DFT results

| compound | symmetry | system | theory | remark | result | observed |
|---|---|---|---|---|---|---|
| SrBi2ZrO6 | R3 | at 8 GPa | PBEsol | - | static k value 28 | - |
| Ag2Pb2S3 | C2/m | - | r2SCAN | - | wavenumber of the lowest-lying optical phonon at the Brillouin zone centre (negative if imaginary) -64.41 cm^-1 | - |
| BiMoN3 | Cmcm | (001)-plane biaxial strain: -3%, cell clamped out of plane | HSE06 | - | wavenumber of the lowest-lying optical phonon at the Brillouin zone centre (negative if imaginary) 17.73 cm^-1 | - |
| delafossite ScCuO2 | R-3m | - | PET-OMat-S (machine-learned potential) | - | wavenumber of the lowest-lying optical phonon at the Brillouin zone centre (negative if imaginary) 130.6 cm^-1 | - |
| HfTaN | Cmmm | lattice fixed to that of HfZrN | HSE06 | - | calculated band gap 0.0 eV | - |
| WRuCu2 | I4/mmm | - | HSE06 | doubtful: it includes the strain energy of another functional's geometry | formation enthalpy 0.3 eV per atom | - |
| WSi2C3 | Imm2 | - | r2SCAN | - | density of states N(E) averaged over approximately EF ± 0.2 eV 0.374 states/eV per atom | - |
| Ag2O | Imma | - | r2SCAN | - | ω_max(Γ) of the simulation cell 493.2 cm^-1 | - |
| RbMgH2F | P4/mmm | - | r2SCAN+D3(BJ) | - | formation enthalpy -1.4 eV per atom | - |
| 2H-GaAs | - | under biaxial strain of +1.5% in the (11-20) plane | HSE06 | - | cell volume per atom 23 Å³/atom | unstrained GaAs (F-43m): volume = 22.59 Å³/atom (diffraction) |
| B2 VRu | Pm-3m | +1.5% biaxial strain in the (110) plane | LDA | - | cell volume per atom 13 Å³/atom | unstrained VRu (Pm-3m): volume = 13.50 Å³/atom (diffraction) |
| Y3AuZn2 | P4/mmm | - | HISS | - | cell volume per atom 23 Å³/atom | - |